Computed values

Calculations on AgCrTe2 in R3m with LAK yield a density of states within about 0.2 eV of the Fermi energy of 0.085 states/eV per atom, a DOS spin polarization near E_F of 89.12 % and a highest spin moment of any atom of 3.275 Bohr magnetons.
With PET-OMat-S (machine-learned potential), we obtain for Ti3V3Tl2C2 in P-4m2 a volume of 14.5 A^3/atom.
Calculations on GeN8Si2SnZn4 in P1 (-2% isotropic strain within the (001) plane) with PET-OMat-S (machine-learned potential) yield a strain energy per atom of 9.544 meV per atom and a direction-averaged in-plane stress σ_ip (positive for tension) of -6.614 GPa.
With PET-MAD-S 1.6 (machine-learned potential), we obtain for Al5As3GaP3 in Cm a heat of formation of -0.64 eV/atom.
Calculations on CoCuGeSi in Pm (+0.8% uniaxial strain along [010]) with MACE-MPA-0 (machine-learned potential) yield a volume of 13.3 A^3/atom.
Calculations on HfReS2Se2 in P-6m2 (-2.4% isotropic strain within the (0001) plane) with PBE yield a density of states within about 0.2 eV of the Fermi energy of 0.530 states/eV per atom.
With PBE, we obtain for CaClNSr in R3m a lowest optical phonon frequency at Γ (imaginary shown as negative) of 105.3 1/cm and a mean high-frequency relative permittivity of 4.661.
With SevenNet-l3i5 (machine-learned potential), we obtain for Au2BiCoIn in P3m1 a compression modulus of 37 GPa.
Calculations on cubic O3SrTi (+1% uniaxial strain parallel to [111]) with rev-vdW-DF2 yield a strain energy per atom of 1.067 meV per atom and a uniaxial stress (tension positive) of 2.809 GPa.
With rVV10, we obtain for Au2Ge2Te5 in P-3m1 a lowest optical phonon frequency at Γ (imaginary shown as negative) of -43.56 1/cm.
With PBEsol, we obtain for marcasite-type RuSb2 a VRH shear modulus G of 85.04 GPa, a Hill Young's modulus E_H of 210.0 GPa, a Poisson's ratio (Hill) of 0.235, a polycrystalline longitudinal elastic wave velocity v_l of 5.197 km/s, a shear sound speed (polycrystalline) of 3.060 km/s and a Debye characteristic temperature from elastic data of 365.9 K. In the lab, RuSb2 (Pnnm) shows a Debye temperature of 359 K (single crystal, calorimetric, specific heat).
With PBE, we obtain for Co4MoTi in P-6m2 (sheared by +1.2% between the [0001] and [1-100] axes) a density of states within about 0.4 eV of the Fermi energy of 1.535 states/eV per atom, a DOS spin polarization near E_F of -6.46 %, a highest spin moment of any atom of 1.019 Bohr magnetons, a strain energy per atom of 0.390 meV per atom and a shear stress component of 0.837 GPa.
With RPBE, we obtain for RuNiCuAl in P4mm a heat of formation of -0.20 eV/atom.
Calculations on In2Ga2PSbAs2 in C2 with r²SCAN yield a calculated minimum direct energy gap of 0.226 eV.
With PBE, we obtain for B2 TiNi in Pm-3m a ρ of 6.502 g/cm³, a mean distance to the closest neighbouring atom of 2.605 Å, a lattice parameter a of 3.008 Å and an average nearest-neighbor distance at the 8-coordinate Ni site of 2.605 Å. In experiments on it, the density is 6.45 g/cm³ (austenite) and a = 3.015 Å.
Calculations on MgZnGe2O6 in Cm with PBE yield a heat of formation of -1.80 eV/atom.